Relaxed structures from a DFT study of Ge on Mo's site in MoTe2 (P63/mmc)

They can include metastable forms and reference structures, such as a clean host or a free molecule. Learned potentials proposed many of the starting structures, and made any amorphous part.

A periodic cell (GeMo37Te76, charge -1, net moment 1 μB), relaxed in r2SCAN+rVV10:
114
Lattice="-12.3977 -9.2029 0 -14.1688 6.1353 0 -7.0844 0 -14.1809" pbc="T T T"
Te -19.548 -4.832 -12.591
Te -31.663 -2.237 -12.594
Te -15.931 -5.107 -12.474
Te -28.27 -2.063 -12.46
Te -17.693 -1.992 -12.468
Te -21.283 -1.924 -12.467
Te -17.622 4.011 -12.477
Te -26.531 -5.132 -12.414
Te -23.021 -5.145 -12.385
Te -24.771 -2.038 -12.426
Te -14.152 -2.045 -12.414
Te -10.626 -2.001 -12.408
Te -26.562 1.024 -12.433
Te -15.904 1.003 -12.434
Te -12.369 1.01 -12.411
Te -23.042 1.073 -12.419
Te -19.475 1.054 -12.419
Te -21.286 4.118 -12.385
Te -8.642 1.148 -11.991
Ge -18.725 -6.721 -10.855
Mo -15.852 -7.174 -10.69
Mo -17.683 -4.016 -10.688
Mo -21.31 -3.925 -10.658
Mo -19.364 4.98 -10.661
Mo -28.319 -4.102 -10.642
Mo -24.783 -4.075 -10.621
Mo -14.177 -4.105 -10.645
Mo -26.547 -1.027 -10.636
Mo -23.023 -0.966 -10.626
Mo -19.474 -1.008 -10.644
Mo -15.941 -1.028 -10.63
Mo -12.401 -1.018 -10.598
Mo -17.657 2.032 -10.632
Mo -14.161 2.013 -10.615
Mo -24.83 2.066 -10.619
Mo -21.255 2.059 -10.62
Mo -8.921 -1.094 -10.522
Mo -10.724 2.03 -10.529
Te -17.686 -8.289 -8.912
Te -15.97 -5.134 -8.874
Te -19.569 -5.042 -8.908
Te -23.012 -5.072 -8.826
Te -12.42 -5.123 -8.834
Te -17.716 -2.054 -8.835
Te -14.187 -2.074 -8.834
Te -10.695 -2.088 -8.755
Te -28.33 -2.046 -8.846
Te -24.784 -2.026 -8.831
Te -21.259 -1.958 -8.816
Te -19.462 1.033 -8.845
Te -15.931 0.999 -8.82
Te -12.462 0.996 -8.754
Te -23.038 1.059 -8.826
Te -17.642 4.047 -8.811
Te -21.212 4.089 -8.826
Te -14.152 4.088 -8.84
Te -8.972 0.957 -8.734
Te -19.477 -7.157 -5.343
Te -15.943 -7.158 -5.345
Te -12.395 -7.155 -5.338
Te -24.798 -4.089 -5.34
Te -21.253 -4.086 -5.345
Te -17.713 -4.094 -5.346
Te -14.172 -4.091 -5.338
Te -10.63 -4.092 -5.34
Te -23.025 -1.022 -5.341
Te -19.48 -1.02 -5.343
Te -15.941 -1.021 -5.339
Te -12.402 -1.025 -5.339
Te -8.853 -1.024 -5.345
Te -5.307 -1.019 -5.342
Te -21.25 2.045 -5.345
Te -17.711 2.049 -5.338
Te -10.628 2.047 -5.344
Te -14.174 2.05 -5.337
Te -15.939 5.115 -5.339
Mo -14.169 -8.177 -3.545
Mo -23.024 -5.11 -3.544
Mo -19.482 -5.111 -3.545
Mo -15.945 -5.117 -3.543
Mo -12.399 -5.111 -3.538
Mo -8.853 -5.109 -3.549
Mo -24.794 -2.044 -3.539
Mo -21.252 -2.042 -3.546
Mo -17.712 -2.048 -3.546
Mo -14.173 -2.044 -3.541
Mo -10.626 -2.044 -3.547
Mo -7.08 -2.045 -3.546
Mo -19.481 1.024 -3.544
Mo -15.942 1.025 -3.541
Mo -12.401 1.025 -3.546
Mo -8.854 1.022 -3.55
Mo -5.309 1.024 -3.54
Mo -17.709 4.095 -3.539
Mo -14.173 4.093 -3.539
Te -8.852 -1.021 -1.752
Te -10.626 2.043 -1.752
Te -15.933 -7.159 -1.738
Te -12.398 -7.157 -1.74
Te -24.795 -4.094 -1.746
Te -21.25 -4.088 -1.748
Te -17.711 -4.093 -1.744
Te -14.176 -4.09 -1.746
Te -10.62 -4.087 -1.75
Te -7.082 -4.089 -1.748
Te -23.02 -1.016 -1.75
Te -19.479 -1.021 -1.748
Te -15.945 -1.021 -1.746
Te -12.397 -1.02 -1.747
Te -5.312 -1.021 -1.743
Te -17.711 2.049 -1.744
Te -14.169 2.047 -1.742
Te -7.083 2.046 -1.747
Te -15.939 5.124 -1.737

A periodic cell (GeMo37Te76, charge +1, net moment 1 μB), relaxed in r2SCAN+rVV10:
114
Lattice="-12.3977 -9.2029 0 -14.1688 6.1353 0 -7.0844 0 -14.1809" pbc="T T T"
Te -17.538 -8.332 -12.457
Te -23.038 -5.061 -12.453
Te -15.898 -5.086 -12.45
Te -10.666 -2.051 -12.513
Te -28.264 -2.04 -12.458
Te -17.683 -2.015 -12.473
Te -21.261 -1.947 -12.45
Te -12.425 1.022 -12.488
Te -17.622 4.039 -12.478
Te -26.54 -5.109 -12.402
Te -19.552 -4.944 -12.439
Te -24.766 -2.01 -12.435
Te -14.145 -2.027 -12.403
Te -26.548 1.033 -12.436
Te -19.455 1.032 -12.414
Te -15.92 1.013 -12.449
Te -23.026 1.077 -12.433
Te -21.228 4.088 -12.438
Te -8.788 1.067 -12.026
Mo -15.777 -7.143 -10.632
Ge -18.444 -6.589 -10.636
Mo -28.332 -4.072 -10.632
Mo -14.14 -4.095 -10.632
Mo -24.761 -4.047 -10.633
Mo -17.634 -3.982 -10.632
Mo -21.333 -3.948 -10.632
Mo -8.941 -1.246 -10.63
Mo -26.531 -1.013 -10.632
Mo -19.444 -1.029 -10.632
Mo -15.952 -1.007 -10.632
Mo -12.333 -0.982 -10.631
Mo -23.013 -0.945 -10.632
Mo -17.654 2.049 -10.632
Mo -14.162 2 -10.632
Mo -24.808 2.1 -10.633
Mo -21.239 2.069 -10.631
Mo -10.841 2.139 -10.629
Mo -19.357 4.955 -10.632
Te -8.794 1.067 -9.226
Te -14.146 -2.027 -8.861
Te -14.142 4.095 -8.863
Te -17.542 -8.331 -8.812
Te -23.04 -5.059 -8.81
Te -15.898 -5.086 -8.813
Te -12.378 -5.103 -8.83
Te -19.551 -4.948 -8.826
Te -28.264 -2.039 -8.805
Te -24.765 -2.01 -8.829
Te -17.683 -2.017 -8.791
Te -21.26 -1.949 -8.813
Te -19.455 1.03 -8.85
Te -15.921 1.013 -8.816
Te -12.427 1.023 -8.772
Te -23.026 1.077 -8.831
Te -17.621 4.04 -8.785
Te -21.227 4.088 -8.825
Te -10.668 -2.054 -8.75
Te -10.615 2.04 -5.352
Te -19.482 -7.162 -5.348
Te -15.937 -7.154 -5.337
Te -12.396 -7.155 -5.329
Te -24.805 -4.087 -5.333
Te -21.257 -4.085 -5.345
Te -17.705 -4.091 -5.341
Te -14.169 -4.091 -5.33
Te -10.632 -4.097 -5.332
Te -23.032 -1.023 -5.332
Te -19.485 -1.021 -5.34
Te -15.939 -1.022 -5.338
Te -12.402 -1.026 -5.34
Te -8.857 -1.013 -5.349
Te -5.308 -1.025 -5.336
Te -21.257 2.039 -5.341
Te -17.713 2.046 -5.336
Te -14.174 2.053 -5.337
Te -15.939 5.111 -5.333
Mo -23.024 -5.116 -3.553
Mo -19.482 -5.113 -3.555
Mo -7.089 -2.045 -3.553
Mo -12.395 1.025 -3.554
Mo -14.169 -8.179 -3.543
Mo -15.941 -5.113 -3.535
Mo -12.4 -5.113 -3.529
Mo -8.857 -5.113 -3.54
Mo -24.798 -2.044 -3.53
Mo -21.256 -2.043 -3.543
Mo -17.712 -2.045 -3.545
Mo -14.171 -2.044 -3.54
Mo -10.624 -2.042 -3.55
Mo -19.484 1.023 -3.543
Mo -15.94 1.023 -3.543
Mo -8.852 1.023 -3.545
Mo -5.312 1.026 -3.544
Mo -17.709 4.091 -3.536
Mo -14.173 4.092 -3.532
Te -21.252 -4.095 -1.755
Te -12.395 -1.019 -1.753
Te -8.853 -1.023 -1.754
Te -5.32 -1.023 -1.753
Te -10.627 2.042 -1.756
Te -7.083 2.05 -1.752
Te -15.935 -7.162 -1.741
Te -12.405 -7.161 -1.734
Te -24.789 -4.098 -1.746
Te -17.719 -4.091 -1.749
Te -14.173 -4.086 -1.739
Te -10.624 -4.086 -1.744
Te -7.084 -4.086 -1.749
Te -23.022 -1.02 -1.74
Te -19.482 -1.023 -1.75
Te -15.944 -1.022 -1.746
Te -17.712 2.041 -1.747
Te -14.165 2.039 -1.747
Te -15.942 5.124 -1.736

A periodic cell (GeMo17Te36, charge +2), relaxed in HSE06:
54
Lattice="10.6266 0 0 5.3133 9.2029 0 0 0 14.1809" pbc="T T T"
Te 8.884 7.18 1.643
Te 1.86 0.834 1.749
Te 5.271 0.991 1.682
Te 10.508 4.278 1.743
Te 5.303 7.137 1.742
Te 12.345 7.149 1.693
Te 3.557 4.104 1.801
Te 7.071 4.085 1.75
Te 8.903 1.042 2.139
Mo 3.631 2 3.543
Ge 11.541 2.585 3.535
Mo 5.378 5.147 3.546
Mo 12.395 5.211 3.543
Mo 8.71 5.305 3.547
Mo 7.169 7.955 3.541
Mo 10.591 8.174 3.546
Mo 6.862 2.071 3.551
Mo 14.094 7.965 3.552
Te 8.889 1.035 4.979
Te 1.854 0.836 5.33
Te 3.554 4.102 5.287
Te 7.071 4.087 5.345
Te 10.507 4.264 5.339
Te 5.262 0.989 5.41
Te 5.308 7.135 5.35
Te 12.34 7.141 5.401
Te 8.88 7.182 5.446
Te 3.522 2.038 8.859
Te 7.073 2.03 8.857
Te 10.605 2.033 8.857
Te 5.292 5.1 8.86
Te 8.836 5.1 8.864
Te 12.381 5.099 8.858
Te 7.061 8.17 8.865
Te 10.612 8.174 8.867
Te 14.152 8.177 8.855
Mo 1.754 1.022 10.629
Mo 5.302 1.024 10.628
Mo 8.845 1.017 10.629
Mo 3.527 4.083 10.629
Mo 7.07 4.079 10.628
Mo 10.616 4.08 10.629
Mo 12.392 7.15 10.628
Mo 5.295 7.152 10.628
Mo 8.842 7.152 10.628
Te 3.523 2.037 12.399
Te 7.073 2.031 12.401
Te 10.605 2.032 12.401
Te 5.294 5.099 12.397
Te 8.835 5.098 12.392
Te 12.382 5.1 12.398
Te 7.063 8.169 12.393
Te 10.613 8.171 12.389
Te 14.151 8.176 12.399

A periodic cell (GeMo17Te36, charge +1, net moment 1 μB), relaxed in HSE06:
54
Lattice="10.6266 0 0 5.3133 9.2029 0 0 0 14.1809" pbc="T T T"
Te 1.845 0.854 1.74
Te 5.282 0.99 1.671
Te 10.518 4.25 1.733
Te 8.89 7.184 1.698
Te 12.348 7.157 1.681
Te 3.528 4.087 1.811
Te 7.061 4.09 1.761
Te 5.301 7.128 1.755
Te 8.911 1.049 2.147
Mo 3.632 1.963 3.543
Mo 6.856 2.066 3.547
Ge 11.563 2.596 3.54
Mo 5.345 5.127 3.545
Mo 8.772 5.244 3.545
Mo 12.363 5.231 3.544
Mo 7.146 8.036 3.542
Mo 14.083 7.966 3.548
Mo 10.637 8.199 3.545
Te 8.903 1.048 4.955
Te 1.843 0.854 5.344
Te 3.527 4.086 5.277
Te 7.062 4.091 5.33
Te 5.303 7.126 5.335
Te 5.277 0.989 5.419
Te 10.519 4.243 5.354
Te 8.888 7.183 5.39
Te 12.346 7.154 5.41
Te 3.522 2.037 8.86
Te 7.073 2.031 8.858
Te 10.604 2.033 8.858
Te 5.292 5.1 8.859
Te 8.835 5.101 8.863
Te 12.38 5.1 8.858
Te 7.062 8.169 8.863
Te 10.611 8.173 8.866
Te 14.153 8.176 8.856
Mo 1.754 1.019 10.63
Mo 5.302 1.023 10.63
Mo 8.844 1.017 10.63
Mo 3.527 4.083 10.63
Mo 7.069 4.08 10.629
Mo 10.614 4.081 10.63
Mo 5.296 7.151 10.629
Mo 8.842 7.152 10.629
Mo 12.39 7.151 10.629
Te 3.522 2.036 12.4
Te 7.073 2.032 12.402
Te 10.605 2.033 12.401
Te 5.293 5.099 12.4
Te 8.834 5.1 12.396
Te 12.381 5.1 12.399
Te 7.063 8.168 12.396
Te 10.612 8.171 12.392
Te 14.152 8.175 12.4

A periodic cell (GeMo17Te36, net moment 2 μB), relaxed in HSE06:
54
Lattice="10.6266 0 0 5.3133 9.2029 0 0 0 14.1809" pbc="T T T"
Te 1.93 0.841 1.667
Te 5.356 1.004 1.721
Te 10.549 4.326 1.662
Te 8.913 7.197 1.666
Te 12.401 7.213 1.732
Te 3.543 4.093 1.783
Te 7.084 4.053 1.799
Te 5.28 7.165 1.794
Te 9.039 1.125 2.209
Ge 11.443 2.523 3.413
Mo 3.631 1.993 3.522
Mo 5.333 5.119 3.546
Mo 12.39 5.21 3.52
Mo 8.791 5.268 3.522
Mo 7.176 8.039 3.521
Mo 6.942 2.021 3.618
Mo 14.091 8.063 3.621
Mo 10.619 8.188 3.554
Te 1.803 0.884 5.275
Te 3.52 4.08 5.271
Te 7.086 4.107 5.32
Te 10.523 4.19 5.283
Te 5.331 7.137 5.326
Te 8.73 0.944 5.358
Te 5.247 0.991 5.414
Te 12.333 7.121 5.403
Te 8.879 7.177 5.396
Te 3.534 2.044 8.856
Te 7.084 2.042 8.852
Te 10.627 2.046 8.858
Te 5.307 5.109 8.854
Te 8.854 5.109 8.86
Te 12.393 5.106 8.856
Te 7.079 8.18 8.861
Te 10.623 8.18 8.86
Te 14.167 8.181 8.85
Mo 1.772 1.026 10.632
Mo 5.316 1.03 10.625
Mo 8.859 1.026 10.622
Mo 3.543 4.091 10.627
Mo 7.083 4.09 10.625
Mo 10.629 4.092 10.633
Mo 5.311 7.158 10.626
Mo 8.856 7.16 10.629
Mo 12.404 7.16 10.624
Te 3.542 2.045 12.4
Te 7.088 2.04 12.398
Te 10.62 2.041 12.402
Te 5.309 5.109 12.4
Te 8.846 5.109 12.396
Te 12.4 5.114 12.399
Te 7.077 8.175 12.397
Te 10.628 8.18 12.392
Te 14.166 8.185 12.397

A periodic cell (GeMo17Te36, charge -1, net moment 1 μB), relaxed in HSE06:
54
Lattice="10.6266 0 0 5.3133 9.2029 0 0 0 14.1809" pbc="T T T"
Te 1.965 0.847 1.614
Te 10.57 4.351 1.615
Te 8.919 7.2 1.65
Te 5.385 1.012 1.745
Te 7.097 4.04 1.821
Te 3.551 4.095 1.764
Te 5.274 7.183 1.817
Te 12.423 7.231 1.758
Te 9.085 1.153 2.228
Ge 11.373 2.479 3.333
Mo 3.626 2.009 3.506
Mo 5.326 5.115 3.546
Mo 12.402 5.193 3.503
Mo 8.811 5.28 3.509
Mo 7.198 8.049 3.507
Mo 6.978 2.007 3.646
Mo 10.61 8.182 3.555
Mo 14.095 8.103 3.652
Te 1.777 0.906 5.238
Te 10.527 4.15 5.245
Te 3.518 4.078 5.268
Te 7.101 4.112 5.313
Te 5.342 7.148 5.319
Te 5.244 0.996 5.402
Te 12.336 7.109 5.39
Te 8.879 7.176 5.392
Te 8.679 0.915 5.522
Te 7.085 2.052 8.849
Te 14.175 8.18 8.845
Te 3.541 2.049 8.856
Te 10.636 2.051 8.856
Te 5.316 5.114 8.856
Te 8.862 5.115 8.862
Te 12.4 5.111 8.857
Te 7.088 8.184 8.862
Te 10.627 8.185 8.859
Mo 1.782 1.029 10.635
Mo 5.322 1.036 10.627
Mo 8.863 1.029 10.615
Mo 3.551 4.096 10.628
Mo 7.091 4.094 10.631
Mo 10.636 4.098 10.636
Mo 5.319 7.162 10.631
Mo 8.863 7.164 10.634
Mo 12.411 7.166 10.624
Te 3.55 2.05 12.404
Te 7.097 2.043 12.4
Te 10.625 2.044 12.401
Te 5.317 5.114 12.405
Te 8.854 5.112 12.401
Te 12.408 5.12 12.4
Te 7.084 8.18 12.402
Te 10.637 8.186 12.396
Te 14.172 8.192 12.398

A periodic cell (GeMo17Te36, charge -2), relaxed in HSE06:
54
Lattice="10.6266 0 0 5.3133 9.2029 0 0 0 14.1809" pbc="T T T"
Te 5.347 0.981 1.633
Te 12.378 7.223 1.644
Te 8.911 7.203 1.669
Te 1.854 0.933 1.795
Te 8.816 0.992 1.827
Te 7.097 4.085 1.822
Te 10.599 4.22 1.805
Te 5.311 7.149 1.81
Te 3.451 4.042 1.859
Mo 3.75 1.875 3.54
Mo 6.925 1.957 3.54
Ge 10.705 2.102 3.542
Mo 5.29 5.096 3.542
Mo 8.843 5.311 3.543
Mo 12.351 5.383 3.544
Mo 7.222 8.062 3.54
Mo 14.038 8.079 3.544
Mo 10.663 8.216 3.542
Te 3.452 4.041 5.224
Te 1.853 0.935 5.28
Te 8.816 0.993 5.256
Te 7.097 4.083 5.261
Te 10.597 4.221 5.287
Te 5.312 7.149 5.275
Te 5.347 0.984 5.448
Te 8.91 7.205 5.415
Te 12.376 7.224 5.442
Te 3.538 2.043 8.854
Te 7.089 2.044 8.855
Te 10.627 2.046 8.861
Te 5.307 5.107 8.857
Te 8.852 5.11 8.854
Te 12.394 5.111 8.852
Te 7.078 8.178 8.855
Te 10.625 8.182 8.871
Te 14.173 8.184 8.852
Mo 1.778 1.02 10.632
Mo 5.317 1.036 10.633
Mo 8.856 1.024 10.632
Mo 3.538 4.089 10.632
Mo 7.086 4.091 10.632
Mo 10.627 4.102 10.633
Mo 5.314 7.159 10.633
Mo 8.849 7.157 10.632
Mo 12.41 7.157 10.631
Te 3.537 2.043 12.412
Te 7.09 2.045 12.412
Te 10.627 2.046 12.404
Te 5.307 5.107 12.407
Te 8.85 5.11 12.409
Te 12.395 5.111 12.41
Te 7.079 8.179 12.411
Te 10.627 8.179 12.393
Te 14.172 8.184 12.41

A periodic cell (GeMo17Te36, charge +1, net moment 1 μB), relaxed in HSE06:
54
Lattice="10.6266 0 0 5.3133 9.2029 0 0 0 14.1809" pbc="T T T"
Te 1.942 0.838 1.669
Te 5.371 1.003 1.703
Te 10.557 4.34 1.665
Te 8.926 7.204 1.676
Te 12.409 7.233 1.708
Te 3.515 4.077 1.781
Te 7.069 4.058 1.81
Te 5.275 7.15 1.808
Te 8.979 1.099 2.195
Ge 11.272 2.427 3.377
Mo 3.65 1.98 3.521
Mo 12.396 5.243 3.518
Mo 8.792 5.262 3.522
Mo 7.167 8.046 3.521
Mo 6.911 2.019 3.629
Mo 5.286 5.09 3.553
Mo 14.068 8.042 3.633
Mo 10.65 8.203 3.557
Te 1.795 0.888 5.256
Te 3.485 4.06 5.275
Te 7.076 4.114 5.323
Te 10.525 4.182 5.26
Te 5.33 7.126 5.328
Te 8.686 0.925 5.384
Te 5.248 0.985 5.44
Te 12.33 7.126 5.434
Te 8.89 7.182 5.388
Te 7.075 2.038 8.847
Te 5.296 5.102 8.849
Te 14.159 8.176 8.846
Te 3.523 2.037 8.852
Te 10.617 2.04 8.853
Te 8.845 5.103 8.855
Te 12.382 5.1 8.852
Te 7.069 8.175 8.856
Te 10.614 8.174 8.857
Mo 1.761 1.021 10.627
Mo 5.307 1.025 10.618
Mo 8.85 1.021 10.616
Mo 3.533 4.086 10.62
Mo 7.073 4.085 10.619
Mo 10.619 4.086 10.628
Mo 5.302 7.152 10.619
Mo 8.847 7.154 10.622
Mo 12.396 7.155 10.617
Te 3.532 2.039 12.392
Te 7.078 2.036 12.389
Te 10.609 2.035 12.396
Te 5.298 5.103 12.392
Te 8.835 5.104 12.389
Te 12.389 5.109 12.391
Te 7.067 8.168 12.39
Te 10.62 8.175 12.383
Te 14.158 8.178 12.389

A periodic cell (GeMo17Te36, charge +2), relaxed in DD-RSH-CAM:
54
Lattice="10.6266 0 0 5.3133 9.2029 0 0 0 14.1809" pbc="T T T"
Te 8.886 7.181 1.638
Te 1.863 0.831 1.736
Te 5.275 0.992 1.676
Te 7.071 4.085 1.743
Te 10.506 4.282 1.73
Te 5.304 7.137 1.735
Te 12.347 7.152 1.687
Te 3.554 4.103 1.799
Te 8.897 1.039 2.123
Mo 3.631 1.996 3.543
Ge 11.535 2.581 3.535
Mo 5.379 5.148 3.546
Mo 12.39 5.213 3.543
Mo 8.709 5.305 3.547
Mo 7.17 7.955 3.54
Mo 10.593 8.175 3.546
Mo 6.865 2.073 3.551
Mo 14.098 7.967 3.552
Te 8.882 1.031 4.997
Te 1.857 0.833 5.343
Te 3.552 4.101 5.288
Te 5.265 0.99 5.417
Te 7.072 4.088 5.352
Te 10.505 4.267 5.351
Te 5.309 7.135 5.357
Te 12.342 7.144 5.407
Te 8.881 7.184 5.45
Te 14.151 8.178 8.85
Te 3.522 2.038 8.855
Te 7.074 2.03 8.853
Te 10.604 2.033 8.852
Te 5.292 5.1 8.855
Te 8.835 5.1 8.861
Te 12.381 5.099 8.854
Te 7.06 8.17 8.861
Te 10.612 8.174 8.864
Mo 1.754 1.023 10.629
Mo 5.303 1.026 10.628
Mo 8.845 1.017 10.629
Mo 3.528 4.083 10.629
Mo 7.07 4.079 10.628
Mo 10.616 4.079 10.629
Mo 5.295 7.152 10.628
Mo 8.841 7.152 10.628
Mo 12.393 7.15 10.628
Te 3.523 2.037 12.403
Te 7.074 2.03 12.407
Te 10.604 2.032 12.406
Te 5.293 5.099 12.402
Te 8.834 5.098 12.396
Te 12.382 5.099 12.402
Te 7.062 8.168 12.396
Te 10.613 8.171 12.392
Te 14.151 8.176 12.404

A periodic cell (GeMo17Te36, charge +1, net moment 1 μB), relaxed in DD-RSH-CAM:
54
Lattice="10.6266 0 0 5.3133 9.2029 0 0 0 14.1809" pbc="T T T"
Te 1.847 0.853 1.725
Te 5.283 0.989 1.662
Te 10.518 4.254 1.719
Te 5.301 7.129 1.75
Te 8.891 7.185 1.691
Te 12.348 7.16 1.673
Te 3.526 4.086 1.81
Te 7.062 4.088 1.755
Te 8.909 1.047 2.131
Mo 3.633 1.958 3.543
Mo 6.858 2.062 3.547
Ge 11.559 2.594 3.54
Mo 5.347 5.127 3.545
Mo 8.773 5.245 3.545
Mo 12.359 5.234 3.543
Mo 7.149 8.038 3.542
Mo 14.082 7.969 3.548
Mo 10.637 8.199 3.545
Te 8.901 1.045 4.971
Te 3.525 4.085 5.277
Te 7.063 4.089 5.335
Te 5.303 7.128 5.34
Te 1.845 0.852 5.357
Te 5.278 0.988 5.427
Te 10.519 4.247 5.367
Te 8.889 7.184 5.397
Te 12.346 7.156 5.418
Te 3.522 2.037 8.856
Te 7.073 2.031 8.854
Te 10.604 2.032 8.854
Te 5.292 5.1 8.854
Te 8.835 5.1 8.859
Te 12.38 5.099 8.854
Te 7.061 8.168 8.859
Te 10.611 8.173 8.863
Te 14.152 8.177 8.851
Mo 1.754 1.02 10.629
Mo 5.302 1.023 10.63
Mo 8.844 1.017 10.63
Mo 3.527 4.083 10.63
Mo 7.069 4.08 10.629
Mo 10.614 4.081 10.63
Mo 5.296 7.151 10.629
Mo 8.842 7.152 10.629
Mo 12.391 7.151 10.629
Te 3.521 2.036 12.405
Te 7.073 2.031 12.407
Te 10.604 2.032 12.406
Te 5.293 5.099 12.404
Te 8.834 5.099 12.399
Te 12.381 5.1 12.403
Te 7.063 8.168 12.4
Te 10.613 8.171 12.396
Te 14.152 8.175 12.405

A periodic cell (GeMo17Te36, net moment 2 μB), relaxed in DD-RSH-CAM:
54
Lattice="10.6266 0 0 5.3133 9.2029 0 0 0 14.1809" pbc="T T T"
Te 10.549 4.329 1.648
Te 1.932 0.841 1.652
Te 5.358 1.004 1.713
Te 8.915 7.199 1.66
Te 12.401 7.216 1.725
Te 3.541 4.092 1.782
Te 7.084 4.051 1.794
Te 5.279 7.166 1.789
Te 9.041 1.127 2.203
Ge 11.442 2.523 3.412
Mo 3.632 1.987 3.521
Mo 5.335 5.12 3.547
Mo 12.386 5.213 3.519
Mo 8.792 5.269 3.522
Mo 7.178 8.04 3.521
Mo 6.941 2.019 3.62
Mo 14.089 8.063 3.623
Mo 10.62 8.189 3.554
Te 1.804 0.883 5.289
Te 3.518 4.079 5.271
Te 7.087 4.106 5.326
Te 10.523 4.192 5.295
Te 5.331 7.138 5.332
Te 8.73 0.944 5.367
Te 5.245 0.99 5.424
Te 12.332 7.121 5.412
Te 8.88 7.178 5.402
Te 7.084 2.042 8.847
Te 5.307 5.108 8.849
Te 14.167 8.182 8.845
Te 3.534 2.044 8.852
Te 10.627 2.046 8.853
Te 8.854 5.108 8.856
Te 12.393 5.106 8.852
Te 7.078 8.18 8.857
Te 10.622 8.18 8.856
Mo 1.772 1.027 10.632
Mo 5.316 1.03 10.624
Mo 8.859 1.026 10.621
Mo 3.543 4.092 10.627
Mo 7.083 4.089 10.625
Mo 10.63 4.092 10.633
Mo 5.311 7.158 10.626
Mo 8.855 7.16 10.629
Mo 12.404 7.16 10.623
Te 3.542 2.045 12.405
Te 7.088 2.04 12.402
Te 10.619 2.041 12.407
Te 5.309 5.109 12.404
Te 8.846 5.108 12.4
Te 12.4 5.113 12.403
Te 7.076 8.175 12.401
Te 10.629 8.18 12.396
Te 14.166 8.185 12.401

A periodic cell (GeMo17Te36, charge -1, net moment 1 μB), relaxed in DD-RSH-CAM:
54
Lattice="10.6266 0 0 5.3133 9.2029 0 0 0 14.1809" pbc="T T T"
Te 1.965 0.846 1.602
Te 10.57 4.352 1.604
Te 8.92 7.2 1.642
Te 5.386 1.011 1.736
Te 7.097 4.04 1.815
Te 3.548 4.093 1.763
Te 5.274 7.184 1.812
Te 12.423 7.232 1.75
Te 9.086 1.153 2.22
Ge 11.374 2.479 3.336
Mo 3.627 2.002 3.506
Mo 5.327 5.115 3.545
Mo 12.397 5.196 3.503
Mo 8.811 5.282 3.509
Mo 7.201 8.05 3.507
Mo 6.975 2.005 3.645
Mo 10.611 8.182 3.555
Mo 14.092 8.103 3.651
Te 1.781 0.904 5.253
Te 3.516 4.076 5.268
Te 7.101 4.111 5.318
Te 10.527 4.154 5.258
Te 5.342 7.148 5.324
Te 5.245 0.995 5.411
Te 12.336 7.11 5.398
Te 8.88 7.176 5.399
Te 8.686 0.919 5.522
Te 7.085 2.052 8.845
Te 14.175 8.181 8.841
Te 3.541 2.048 8.851
Te 10.636 2.051 8.852
Te 5.316 5.114 8.852
Te 8.862 5.114 8.858
Te 12.399 5.11 8.852
Te 7.087 8.184 8.858
Te 10.626 8.185 8.856
Mo 1.782 1.029 10.635
Mo 5.321 1.036 10.628
Mo 8.863 1.029 10.615
Mo 3.551 4.096 10.628
Mo 7.09 4.094 10.631
Mo 10.636 4.098 10.636
Mo 5.318 7.162 10.631
Mo 8.862 7.164 10.635
Mo 12.411 7.166 10.624
Te 3.55 2.05 12.408
Te 7.097 2.042 12.405
Te 10.624 2.044 12.406
Te 5.317 5.114 12.41
Te 8.854 5.111 12.405
Te 12.408 5.12 12.404
Te 7.083 8.18 12.407
Te 10.638 8.186 12.4
Te 14.172 8.192 12.403

A periodic cell (GeMo17Te36, charge -2), relaxed in DD-RSH-CAM:
54
Lattice="10.6266 0 0 5.3133 9.2029 0 0 0 14.1809" pbc="T T T"
Te 5.349 0.981 1.625
Te 12.379 7.223 1.635
Te 8.913 7.203 1.657
Te 1.852 0.929 1.792
Te 8.821 0.994 1.823
Te 7.095 4.085 1.816
Te 10.594 4.22 1.8
Te 5.31 7.15 1.807
Te 3.451 4.042 1.854
Mo 3.754 1.874 3.54
Mo 6.923 1.956 3.54
Ge 10.713 2.108 3.542
Mo 5.289 5.095 3.542
Mo 8.838 5.319 3.544
Mo 12.354 5.386 3.544
Mo 7.229 8.057 3.54
Mo 14.033 8.078 3.544
Mo 10.662 8.214 3.542
Te 3.452 4.04 5.23
Te 1.852 0.932 5.283
Te 8.821 0.996 5.26
Te 7.094 4.083 5.266
Te 10.592 4.221 5.291
Te 5.311 7.149 5.279
Te 8.912 7.205 5.426
Te 5.35 0.984 5.456
Te 12.376 7.224 5.451
Te 3.537 2.043 8.85
Te 8.852 5.11 8.849
Te 12.394 5.11 8.848
Te 14.173 8.185 8.848
Te 7.09 2.044 8.85
Te 10.627 2.046 8.856
Te 5.306 5.107 8.852
Te 7.077 8.178 8.851
Te 10.624 8.181 8.869
Mo 1.778 1.019 10.632
Mo 5.317 1.037 10.633
Mo 8.856 1.024 10.632
Mo 3.537 4.088 10.632
Mo 7.086 4.091 10.632
Mo 10.627 4.102 10.633
Mo 5.313 7.158 10.633
Mo 8.848 7.156 10.632
Mo 12.411 7.157 10.631
Te 3.536 2.042 12.417
Te 7.091 2.045 12.416
Te 10.627 2.046 12.408
Te 5.306 5.107 12.412
Te 8.85 5.109 12.414
Te 12.395 5.11 12.415
Te 7.078 8.179 12.416
Te 10.626 8.178 12.395
Te 14.172 8.184 12.414
